DFT results

kyanite (Al2O5Si) (ε_biax = -1.2% in the (100) plane) was studied in HSE06 hybrid DFT, where its calculated band-gap energy equals 7.89 eV. Experiment gives unstrained Al2O5Si (kyanite, P-1) a band gap of 9.4 eV (300 K, normal-incidence specular reflectance).

MnC18N5H16O4 [P-1] (ε_[001] = +1.5%, uniaxial) was studied in RS-DDH, where its calculated band-gap energy equals 3.85 eV.

Within TASK, Be3Pb3S2Se4 [Cm] is found to have a calculated band-gap energy of 2.12 eV.

A15 Mo3Al [Pm-3n] (+2% uniaxial strain along [111]) was studied in HSE06 hybrid DFT, where its calculated band-gap energy equals 0.00 eV. As measured, unstrained Mo3Al (A15, Pm-3n) has a band gap of 0 eV (a metal, no gap).

LuPd5Al4 [P4/mmm] was studied in DFT (PBEsol), where its calculated band-gap energy equals 0.00 eV.

S6SeSn4Te [R3m] (shear strain of +1.8% between the [11-20] and [0001] directions) was studied in PBE0, where its calculated band-gap energy equals 1.71 eV.

Within HSE06 hybrid DFT, N6Sr [P2_1/m] (ε_[100] = +0.5%, uniaxial) is found to have a calculated band-gap energy of 5.19 eV.

Within HSE12, Mg5OSe4 [Immm] is found to have a calculated band-gap energy of 2.56 eV.

NiCu2 [Cmmm] was studied in LDA (VWN), where its calculated band-gap energy equals 0.00 eV.

Hg3ZnSe4 [Amm2] (+0.5% biaxial strain in the (100) plane) was studied in HSE06 hybrid DFT, where its calculated band-gap energy equals 0.27 eV.

Within HSE06+D3, C8H4N2 [P2_1/c] is found to have a calculated band-gap energy of 4.35 eV.

Al3Rh5 [Cmmm] (ε_biax = +1% in the (010) plane) was studied in HSE12, where its calculated band-gap energy equals 0.00 eV.

Within HSE12s, Ba6Pt5O15 [R32] (remark: doubtful: a missing or small moment may come from starting with too little spin, or none) is found to have a calculated band-gap energy of 1.44 eV.

C10H8N2 [P2_1/c] (ε_[001] = +2%, uniaxial) was studied in rVV10, where its calculated band-gap energy equals 3.01 eV.

Within HISS, 1T-SiTe2 [P-3m1] (ε_[1-100] = +2.4%, uniaxial) is found to have a calculated band-gap energy of 0.00 eV.

Within N12-SX, BaGeO5Zr [C2/c] is found to have a calculated band-gap energy of 5.56 eV.

Ag3Ba2NiSi2 [P3m1] was studied in HSEsol+SOC, where its calculated band-gap energy equals 0.00 eV.

EuHCl [P4/nmm] (-0.5% uniaxial strain along [110]) was studied in HSE06 hybrid DFT, where its calculated band-gap energy equals 1.94 eV.

AlB2Ga2N5 [R3m] was studied in HSE06 hybrid DFT, where its calculated band-gap energy equals 3.73 eV.

Be4CdTe5 [I-4m2] was studied in HSE06 hybrid DFT, where its calculated band-gap energy equals 2.53 eV.

HfOSe [P4/nmm] (ε_biax = -1.5% in the (110) plane) was studied in GLLB-SC, where its calculated band-gap energy equals 1.53 eV.

BiCuEu [P6_3/mmc] was studied in DFT (PBEsol), where its calculated band-gap energy equals 0.00 eV. In the lab, BiCuEu (P63/mmc) shows a band gap of 0 eV (hexagonal ZrBeSi-type, metallic, no gap).

Within SCAN+rVV10, Ag2MgSe4Te [Imma] (ordered Imma structure with 62% unlike-atom pairs) is found to have a calculated band-gap energy of 0.00 eV.

Within HSE06 hybrid DFT, Ga2Mg2O5 [P6_3/mmc] is found to have a calculated band-gap energy of 4.08 eV.